Crystal & Space group & System & experiment & Functional & Result \\
\hline
Li2Ge2NbB3O12 & I-4, No. 82 & - & - & r²SCAN & density 3.56 g/cm³; energy above competing phases 63 meV/atom; cohesive energy 5.86 eV/atom \\
perovskite YTiO3 & - & - & - & r2SCAN+U & density 5.28 g/cm³; energy above competing phases -42 meV/atom \\
Zr2HI3Br3 & Amm2, No. 38 & - & - & optB86b-vdW & volume 30.8 Å³ per atom \\
LiC2O2 & I-4 & - & - & HSE06, on the structure from r2SCAN & electronic permittivity in HSE06 3.05 \\
CsON3H2 & Pnma, No. 62 & - & - & a learned potential, harmonic, on a structure that the potential relaxed and DFT didn't & lowest optical phonon at Γ (negative if imaginary) by a learned potential 10 cm⁻¹; highest phonon at Γ without the LO shift by a learned potential 3553 cm⁻¹; lowest phonon among the waves that double the cell (negative if imaginary) by a learned potential 6 cm⁻¹; most imaginary phonon (negative, or 0 if there is none) by a learned potential 0 cm⁻¹; top of the phonon spectrum by a learned potential 3593 cm⁻¹; mean phonon frequency by a learned potential 796 cm⁻¹ \\
AgSbSe2 & Fd-3m, No. 227 & - & - & r²SCAN & computed least direct gap 1.07 eV \\
Al2WO6 & P-31m, No. 162 & - & - & derived from G₀W₀@r2SCAN & computed band gap by G0W0 4.14 eV \\
PbSn5N8 & F-43m, No. 216 & - & - & HSE & computed band gap 1.00 eV \\
TaSe3 & P21/m & - & - & r2SCAN+rVV10 & spin polarisation of the current, negative for the minority spin 0.0 %; root-mean-square Fermi velocity 2.42 10⁵ m/s; lowest plasma frequency of any direction 0.65 eV; resistivity times mean free path 115.9 10⁻¹⁶ Ω m²; resistivity times mean free path, along the best axis 63.6 10⁻¹⁶ Ω m²; resistivity times mean free path, along the worst axis 225.0 10⁻¹⁶ Ω m² \\
NaCdPO4 & Pnma, No. 62 & - & NaCdPO4 (Pna21): volume = 12.71 Å³/atom (diffraction) & r2SCAN+rVV10 & volume 12.6 Å³ per atom \\
PdAg4Cd2In2 & Fmmm, No. 69 & - & - & r²SCAN & mean absorption of a small sphere in water from 700 to 1350 nm 2.6 μm² per μm³; mean absorption of a small sphere in water from 400 to 700 nm 18.5 μm² per μm³ \\
PbHfO3 & R3m, No. 160 & - & - & r²SCAN & density 10.01 g/cm³; energy above competing phases 19 meV/atom; cohesive energy 6.30 eV/atom \\
LiZnGa & P-6m2, No. 187 & - & - & linear response in PBEsol & electron-phonon coupling λ 0.52 \\
Sb2SiO5 & P21/c & - & - & r²SCAN & density 4.48 g/cm³; cohesive energy 4.97 eV/atom \\
LiPd & P-6m2, No. 187 & - & - & r²SCAN & plasma energy in r2SCAN 6.26 eV; resistivity at 300 K of a square wire 8 nm wide in r2SCAN 7.8 μΩ cm; phonon-limited resistivity at 77 K by Ziman's formula in r2SCAN 0.47 μΩ cm; rise of the phonon-limited resistivity with temperature at 300 K in r2SCAN 0.37 % per K; Drude lifetime of the electrons at 300 K in r2SCAN 41.5 fs; ratio of the highest to the lowest resistivity by direction 4.23 \\
Sc2SnB2 & R-3m, No. 166 & - & - & r²SCAN & formation energy -0.73 eV per atom \\
GeSb2Se4 & R-3m & - & - & r²SCAN & electronic permittivity 20.94; lowest optical vibration at Γ -31 cm⁻¹; highest vibration at Γ, with the longitudinal shift 208 cm⁻¹; mean Born charge of Ge 4.99 e; largest principal refractive index 5.09 \\
HoTiTaO6 & Pna2_1, No. 33 & (210) surface plane & - & r²SCAN & surface energy 1.15 J/m² \\
KCaP & P63/mmc & - & - & r2SCAN+rVV10 & computed least direct gap 1.83 eV \\
CaIr3B4 & P63/m & - & - & GGA-PBEsol & spin polarisation of the current, negative for the minority spin 0.0 %; ratio of the highest to the middle plasma frequency 2.9 \\
shandite-type Ni3In2S2 & - & - & - & phonons alone in r2SCAN, at 300 K & mean free path of electrons at 300 K in r2SCAN 8.9 nm \\
CsPd2Se3 & R-3m, No. 166 & - & - & r2SCAN+rVV10 & density 5.86 g/cm³; energy above competing phases 4 meV/atom; cohesive energy 3.68 eV/atom \\
LiSr2Pt2 & Immm, No. 71 & - & - & GGA-PBEsol & phonon-limited resistivity at 300 K along the best direction 6.91 μΩ cm; ratio of the highest to the lowest resistivity by direction 2.50; phonon-limited resistivity at 77 K by Ziman's formula 2.32 μΩ cm; rise of the phonon-limited resistivity with temperature at 300 K 0.35 % per K; Drude lifetime of the electrons at 300 K 22.9 fs; plasma energy in PBEsol 4.34 eV \\
CaP & Fm-3m, No. 225 & - & - & GGA-PBE & volume 25.0 Å³ per atom \\